Task: estimate the r2SCAN+rVV10 result for KY3Te4 (No. 166).
Answer: bulk modulus B 44 GPa

Task: estimate the LDA result for Hf6Cd4Tl2N3 (No. 12).
Answer: bulk modulus B 132 GPa

Q: What does r²SCAN give for Ta3Pd5Te2 (No. 38)?
A: The bulk modulus B is 51 GPa.

Q: What does r²SCAN give for Hf8In4N5 (No. 187)?
A: The bulk modulus B is 158 GPa.

Q: What does PBEsol give for BaPdZn (P63/mmc)?
A: The bulk modulus B is 50 GPa.

Q: What does r²SCAN give for Mg13Cd4In2Te18 (No. 25)?
A: The bulk modulus B is 35 GPa.

Q: What does PBEsol give for Hf4NbC4N (No. 8)?
A: The bulk modulus B is 268 GPa.

Q: What does r²SCAN give for silver sesquioxide (No. 43)?
A: The bulk modulus B is 95 GPa.

Task: estimate the r²SCAN result for Gd2Mn2O7 (No. 46).
Answer: bulk modulus B 188 GPa

Q: What does r2SCAN+rVV10 give for CuInZrSe2S (No. 62)?
A: The bulk modulus B is 41 GPa.

Task: estimate the r2SCAN+rVV10 result for B2SO6 (P21/c).
Answer: bulk modulus B 37 GPa

In the lab, CuReO4 (I41cd) shows a bulk modulus of 26 GPa (295 K, synchrotron X-ray diffraction in a diamond anvil cell with helium).
Task: estimate the r2SCAN+U+rVV10 result for copper(I) perrhenate (No. 14).
Answer: bulk modulus B 72 GPa

As measured, ZrGeO4 (I41/a) has a bulk modulus of 238 GPa (high-pressure angle-dispersive powder X-ray diffraction).
Task: estimate the r²SCAN result for zirconium orthogermanate (No. 88).
Answer: bulk modulus B 228 GPa

Task: estimate the r2SCAN+rVV10 result for LaBr2Cl (No. 11).
Answer: bulk modulus B 35 GPa

Q: What does r²SCAN give for LiMgScTeO6 (R3)?
A: The bulk modulus B is 125 GPa.

Q: What does r²SCAN give for La11Cr4ThN20 (No. 75)?
A: The bulk modulus B is 125 GPa.

As measured, Cu3Sn (Pmmn) has a bulk modulus of 113.8 GPa (ultrasonic pulse-echo).
Q: What does r²SCAN give for Cu3Sn (No. 221)?
A: The bulk modulus B is 126 GPa.

Q: What does r²SCAN give for Ti3W2Si3 (No. 193)?
A: The bulk modulus B is 197 GPa.

In the lab, SnO2 (cassiterite, P42/mnm) shows a bulk modulus of 218 GPa (isothermal).
Q: What does r²SCAN give for tin(IV) oxide (No. 60)?
A: The bulk modulus B is 196 GPa.

Task: estimate the r2SCAN+D4 result for CdF2·2H2O (No. 119).
Answer: bulk modulus B 60 GPa

Q: What does r2SCAN+rVV10 give for CaY7Ge8Te24 (No. 146)?
A: The bulk modulus B is 25 GPa.

Task: estimate the r²SCAN result for HfZr3Fe4Ge2Si2 (Pmm2).
Answer: bulk modulus B 146 GPa

Q: What does r²SCAN give for La3Ge5 (No. 155)?
A: The bulk modulus B is 71 GPa.

Q: What does r²SCAN give for potassium neodymium double tungstate (No. 82)?
A: The bulk modulus B is 79 GPa.

Task: estimate the r²SCAN result for YZrWOs3 (No. 186).
Answer: bulk modulus B 236 GPa

Q: What does r²SCAN give for NaLaSi4 (No. 164)?
A: The bulk modulus B is 53 GPa.

Task: estimate the r²SCAN result for GaTaN2 (No. 160).
Answer: bulk modulus B 255 GPa

Task: estimate the r2SCAN+rVV10 result for KSr2Cr4P4 (No. 12).
Answer: bulk modulus B 27 GPa

Task: estimate the r2SCAN+rVV10 result for Ag3Ga4Se8 (P-4).
Answer: bulk modulus B 49 GPa

Q: What does r2SCAN+rVV10 give for CsLa8Au2Ge2As5Te2 (P-3m1)?
A: The bulk modulus B is 58 GPa.

Q: What does r²SCAN give for PtGe3O8 (No. 3)?
A: The bulk modulus B is 256 GPa.

Q: What does r²SCAN give for Ni3Sn8 (No. 123)?
A: The bulk modulus B is 80 GPa.